Calculated properties

We ran DD-RSH-CAM on YTi2TaO8 (I-4m2, tetragonal) and found that its theoretical smallest direct gap is 5.492 eV. We ran mBEEF on MgZn5O6 (P-3m1) (+1% uniaxial strain along [0001]) (remark: doubtful: the cell may not be fully relaxed) and found that its theoretical smallest direct gap is 1.928 eV. When SiGe3O8 (C2/m) is calculated with DFT (PBEsol), the theoretical smallest direct gap is 2.244 eV. We ran evGW0@r²SCAN on AlBiO3 (C2/m) (+2% biaxial strain in the (001) plane) and found that its theoretical smallest direct gap is 4.843 eV. We ran optB88-vdW on lithium tetrafluoroaurate (I4/mcm, tetragonal) and found that its theoretical smallest direct gap is 2.073 eV. When K2RbNbO4 (I-4, tetragonal) is calculated with hybrid DFT (HSE06), the theoretical smallest direct gap is 5.078 eV. We ran hybrid DFT (HSE06) on BePbPAs (I212121, orthorhombic) and found that its theoretical smallest direct gap is 0.599 eV. When CsCu3SSe (P3m1) is calculated with r²SCAN+SOC, the theoretical smallest direct gap is 1.764 eV. As measured, In0.5Ga0.5N (alloy, wurtzite, P63mc) has a band gap of 1.75 eV (film, 295 K, optical absorption). We ran r²SCAN0 on InGaN2 (I-42d, tetragonal) and found that its theoretical smallest direct gap is 2.380 eV. When Sr4Se3Te (I4/mmm, tetragonal) (same cell size and shape as Ba4Se3Te) is calculated with hybrid DFT (HSE06), the theoretical smallest direct gap is 3.001 eV. When RbLi2As (Fm-3m, cubic) is calculated with r²SCANh, the theoretical smallest direct gap is 2.518 eV. We ran DFT (PBEsol) on In2Al3N5 (R3m) (at 20 GPa) and found that its theoretical smallest direct gap is 1.132 eV. When Cd4HgTe5 (alloy, F-43m) is measured, the band gap is 1.05 eV (300 K, optical transmission). We ran DFT (PBEsol) on Cd4HgTe5 (I-4, tetragonal) and found that its theoretical smallest direct gap is 0.347 eV. When Be4Zn4S7Se (P3m1, trigonal) is calculated with DFT-LDA, the theoretical smallest direct gap is 2.980 eV. When In2H2O2SeS (Pm, monoclinic) is calculated with hybrid DFT (HSE06), the theoretical smallest direct gap is 1.961 eV. We ran DD-r²SCANH+SOC on Ba4Hf3O10 (I4/mmm, tetragonal) ([100], [001] shear strain component = +0.75%) and found that its theoretical smallest direct gap is 6.226 eV. We ran hybrid DFT (HSE06) on CsKO (R3m, rhombohedral) and found that its theoretical smallest direct gap is 2.311 eV. We ran WC on thallium niobate (R3m, rhombohedral) and found that its theoretical smallest direct gap is 1.439 eV. We ran r²SCAN+rVV10 on SbPTeSe2 (Cm, monoclinic) (remark: doubtful: the gap is so narrow that the bands may be crossed or inverted) and found that its theoretical smallest direct gap is 0.179 eV. In experiments on unstrained SiC (3C, F-43m), the smallest direct gap is 6.0 eV (298 K). When 33R-silicon carbide (R3m, rhombohedral) (+3% (0001) biaxial strain) is calculated with GFN1-xTB (tight binding), the theoretical smallest direct gap is 3.018 eV. When PbLaAgSeTe2 (Cmcm, orthorhombic) is calculated with hybrid DFT (HSE06), the theoretical smallest direct gap is 1.810 eV. When Pb5Se4Te (R-3m, rhombohedral) (+2% (0001) biaxial strain, out-of-plane dimension fixed) is calculated with hybrid DFT (HSE06), the theoretical smallest direct gap is 0.973 eV, the energy relative to the unstrained cell is 7.984 meV/atom and the mean in-plane stress, positive in tension is 2.018 GPa. We ran evGW@r²SCAN on Sc2InAlN4 (Pm, monoclinic) (+1.5% (010) biaxial strain) and found that its theoretical smallest direct gap is 3.152 eV. We ran GW (G₀W₀@HSE06) on strontium thioaluminate (I422, tetragonal) and found that its theoretical smallest direct gap is 5.720 eV.